Computed values

hexagonal Al₂ZnCa₃Si₃ (space group P6̄2m) (spin-orbit: if heavy) was studied in linear response in r2SCAN, where its electron-phonon interaction constant λ equals 0.52.
Within r²SCAN, tetragonal CoFe₂ (space group I4/mmm) is found to have a shear modulus G of 105 GPa and a Young's modulus of 268 GPa.
Within r²SCAN, monoclinic BAsO₃ (space group Cc) is found to have a magnetization M of 0.00 μB/atom.
The (103) facet of tetragonal Ga₂MgGeP₄ (space group I4̄2m) was studied in r²SCAN, where its E_surf equals 0.87 J/m².
Within r²SCAN, MoZn5 (space group P-3m1) is found to have a formation energy from the elements of 0.00 eV/atom.
orthorhombic ordered Rb₀.₅K₀.₅AlO₂ (space group Pbca) was studied in r²SCAN, where its magnetization M equals 0.00 μB/atom.
hexagonal In₂AgNaO₄ (space group P6₃/mmc) was studied in r²SCAN, where its optical permittivity ε_opt equals 4.35, its lowest optical phonon frequency at Γ equals 17 cm^-1, its highest phonon frequency at Γ with the non-analytical term correction equals 646 cm^-1 and its mean wavenumber of the polar vibrational modes equals 340 cm^-1.
hexagonal IrOs₄Ru₂ (space group P6₃/mmc) was studied in r²SCAN, where its bulk modulus B equals 395 GPa.
Within r²SCAN, rhombohedral Sr₁₁O₈ (space group R3̄m) (spin-orbit: if heavy) is found to have a r2SCAN square-wire resistivity ρ (w = 8 nm, T = 300 K, any SOC correction included) of 81.1 μΩ·cm.
MgCdZnAs2 (space group P21/m) was studied in r2SCAN+rVV10, where its bulk modulus B equals 64 GPa.
Within r²SCAN, cubic Zn₃TeO₆ (space group Ia3̄) is found to have a volume per atom of 11.1 Å³ per atom. As measured, Zn3TeO6 (C2/c) has a volume of 11.32 Å³/atom (293 K, diffraction).
The (201) facet of pyrite-type CdSe₂ (space group Pa3̄) was studied in r2SCAN+rVV10, where its E_surf equals 0.58 J/m².
Within r2SCAN+rVV10, monoclinic Al₄Au₃Mg₄LiO₁₂ (space group C2/m) is found to have a crystal density of 6.93 g cm⁻³, a decomposition energy ΔE_d (compound minus competing phases) of 58 meV/atom and a cohesive energy of 5.43 eV/atom.
Within GGA-PBEsol, orthorhombic Ni₂Fe (space group Cmmm) is found to have a phonon-limited electrical resistivity at 300 K in the lowest-resistivity direction of 2.17 μΩ·cm, a mean spin polarization of the phonon-limited electrical conductivity of 94 %, an absolute value of the average spin polarisation of the phonon-limited current of 94 % and a phonon-limited current spin polarization P, maximized over direction of 96 %.
monoclinic PtLiAsO₅ (space group C2/c) was studied in r²SCAN, where its formation energy from the elements equals -1.26 eV/atom.
monoclinic TaNi₂Nd₃O₉ (space group P2₁/c) was studied in r2SCAN+U (remark: 4f moments left out), where its energy of the lowest non-ferromagnetic order relative to the ferromagnetic state equals -43 meV per magnetic atom.
Within DD-r2SCANH, triclinic Si₃F₁₀ (space group P1) is found to have a calculated band-gap energy of 6.14 eV.
orthorhombic NbHfGaO₆ (space group Pna2₁) was studied in HSE, where its formation energy from the elements equals -2.81 eV/atom.
Within MPB, on r2SCAN with the gap of HSE06, CdGeS2 (space group R-3m) (remark: the shortest wavelength that was tried) is found to have a minimum wavelength for anomalous GVD in a waveguide of 1421 nm.
The (001) facet of tetragonal ordered Ge₀.₅Si₀.₅S₂ (space group P4̄m2) was studied in r2SCAN+rVV10, where its E_surf equals 0.15 J/m².
tetragonal Zr₂Be₃O₇ (space group P4̄2₁m) was studied in r²SCAN, where its crystal density equals 4.84 g cm⁻³, its decomposition energy ΔE_d (compound minus competing phases) equals 111 meV/atom and its cohesive energy equals 6.80 eV/atom.
cubic CdCa₃O (space group Pm3̄m) was studied in GGA-PBEsol, where its volume per atom equals 22.5 Å³ per atom.
Within r2SCAN+U, tetragonal GaCuO₂ (space group I4̄m2) is found to have a magnetization M of 0.00 μB/atom.
rhombohedral OsIr₃P₃Te₃Se₂ (space group R3) was studied in r2SCAN+rVV10, where its volume per atom equals 18.3 Å³ per atom.
GaO (space group Pnnm) was studied in DD-r2SCANH with spin-orbit coupling, where its calculated band-gap energy equals 3.69 eV.
hexagonal NiMg₄O₅ (space group P6₃/mmc) (temperature: 300) was studied in Boltzmann equation in r2SCAN+U, where its mean relative phonon linewidth at 300 K (BTE, r2SCAN+U) equals 0.92 % and its coherence fraction κ_C/κ_L at 300 K (r2SCAN+U, BTE) equals 5.07 %.
ThCu5Sn (space group Pnma) was studied in r2SCAN+rVV10, from the Fermi surface, where its mean plasma frequency equals 2.14 eV.
Within phonons at Γ and the response to a field (r2SCAN+rVV10), tetragonal MgNaSb (space group P4/nmm) (temperature: 900, bands: hse06, carriers: holes, doping: 19) is found to have a total (electronic + ionic) dielectric constant passed to AMSET of 14.8 and a ħω_po of 21 meV.
triclinic HgI₂Cl (space group P1) was studied in HSE, where its calculated band-gap energy equals 2.62 eV.
Within r²SCAN, orthorhombic Ru₃NbTa₂ (space group Pmma) is found to have a shear modulus G of 80 GPa and a Young's modulus of 217 GPa.
Within HSE06 with spin-orbit coupling where it matters, over all directions, trigonal YLi₂NaP₂ (space group P3̄m1) is found to have an electron effective mass m* of 0.48 mₑ.
tetragonal ZnSb₂ (space group I4₁/amd) was studied in r²SCAN, where its phonon mean-free-path at a normalised accumulated thermal conductivity of 0.5 at 300 K (Peierls–Boltzmann equation, r²SCAN) equals 144.7 nm and its four-phonon contribution to the total scattering rate of heat-carrying phonons at 300 K (BTE, r2SCAN) equals 15.2 %.